## Na2O2 in P-62m
r²SCANh results
volume: 12 Å³/atom
observed: volume 12.48 Å³/atom (diffraction)

## AuCu3-type YPt$_{3}$
MACE-MPA-0 (a learned potential that was trained on PBE), at its own relaxed structure and not DFT's results
volume: 18 Å³/atom
observed: volume 16.93 Å³/atom (diffraction)

## A15 Ti$_{3}$Ir
r²SCANh results
volume: 16 Å³/atom
observed: volume 15.71 Å³/atom (diffraction)

## stannite copper cadmium tin selenide in I$\bar{4}$2m
revPBE+D3 results
volume: 24 Å³/atom
observed: volume 24.26 Å³/atom (diffraction)